Computed values

Calculations on Sn2TeSe [P4/mmm] with rev-vdW-DF2 yield a volume of 30 Å^3/atom.
Calculations on PtS2 [P-3m1] with GFN1-xTB (tight binding) yield a volume of 16 Å^3/atom. When it is measured, the volume is 18.26 Å³/atom (diffraction).
Calculations on W2Ta2Si3Ge [Pmm2] with PBEsol yield a volume of 15 Å^3/atom.
Calculations on BiAl3O6 [R3] with r2SCAN yield a volume of 10 Å^3/atom.
Calculations on Pb2SSe [R-3m] with LDA yield a volume of 26 Å^3/atom.
With r2SCAN, we obtain for Ti3V2C2N3 [R3m] a volume of 9 Å^3/atom.
Calculations on TaGeSi [I4mm] with LDA yield a volume of 15 Å^3/atom.
With PET-OMat-S (machine-learned potential), we obtain for GeSi5C6 [P31m] a volume of 11 Å^3/atom.
With PBEsol, we obtain for SnZn2SeTe2 [P-3m1] a volume of 23 Å^3/atom.
Calculations on Mo2V2S7Se [Pm] (-3% uniaxial strain along [001]) with PBE+D3(BJ) yield a volume of 17 Å^3/atom.
Calculations on GeBiSbSe4 [R3m] (under biaxial strain of +1.5% in the (0001) plane) with PET-OMat-S (machine-learned potential) (remark: doubtful: it relaxed to a cell whose proportions differ from the given one's by over 8%) yield a volume of 26 Å^3/atom.
With PBEsol, we obtain for zincite (zinc monoxide) (under biaxial strain of +1.5% in the (0001) plane) a volume of 12 Å^3/atom. In the lab, unstrained ZnO (P63mc) shows a volume of 11.90 Å³/atom (293 K, diffraction).
With MACE-MPA-0 (machine-learned potential), we obtain for ZrTa2C3 [C2/m] (+2.25% biaxial strain in the (001) plane) a volume of 12 Å^3/atom.
With PET-OMat-S (machine-learned potential), we obtain for Si5C4Ge [Imm2] a volume of 12 Å^3/atom.
Calculations on Ni2In3 [P-3m1] (at 8 GPa) with PET-OMAD-S (machine-learned potential) yield a volume of 16 Å^3/atom. As measured, Ni2In3 (P-3m1) at ambient pressure has a volume of 17.65 Å³/atom (diffraction).
Calculations on K3TaNb2O9 [Amm2] (under biaxial strain of +3% in the (100) plane) with r2SCAN yield a volume of 14 Å^3/atom.
Calculations on W2GeSi3 [Pm] (-1.5% uniaxial strain along [001]) with r2SCAN yield a volume of 14 Å^3/atom.
With MACE-MPA-0 (machine-learned potential), we obtain for Sc3AlN4 [Pmmm] (under biaxial strain of -0.75% in the (100) plane) a volume of 11 Å^3/atom.
Calculations on Hf2Zr3N5 [R-3m] (uniaxial strain ε = -0.5% along [010]) with PBE yield a volume of 12 Å^3/atom.
With rev-vdW-DF2, we obtain for ScGe2SbSe5 [P3m1] a volume of 24 Å^3/atom.
Calculations on LiPTe2 [R3m] with PBE yield a volume of 30 Å^3/atom.
With r2SCAN, we obtain for Pb2SnTiO6 [P4mm] a volume of 13 Å^3/atom.
Calculations on YRu3Si2 [P6/mmm] (under biaxial strain of +3% in the (10-10) plane) with PBEsol yield a volume of 16 Å^3/atom.
With MACE-MPA-0 (machine-learned potential), we obtain for Ag2ZnSnO4 [P-3m1] a volume of 15 Å^3/atom.
With r2SCAN, we obtain for SiGe [Cm] a volume of 21 Å^3/atom.
With PBE, we obtain for Ga2Al2SnO8 [C2/m] a volume of 11 Å^3/atom.
Calculations on Mo2SSe3 [Pmn21] with MACE-MPA-0+D3(BJ) (machine-learned potential) yield a volume of 20 Å^3/atom.
Calculations on SnCu3Hf4O12 [Im-3] with MACE-MPA-0 (machine-learned potential) yield a volume of 12 Å^3/atom.
Calculations on ZrWTaC3 [P3m1] with PBEsol yield a volume of 11 Å^3/atom.
Calculations on In2NP [R3m] with MACE-MPA-0 (machine-learned potential) yield a volume of 21 Å^3/atom.
Calculations on wurtzite aluminium nitride [P63mc] with PBE yield a volume of 11 Å^3/atom. Measurements on it find a volume of 10.43 Å³/atom (diffraction).
With PET-OMat-S (machine-learned potential), we obtain for Pd2Ni2GeSi3 [Pm] a volume of 14 Å^3/atom.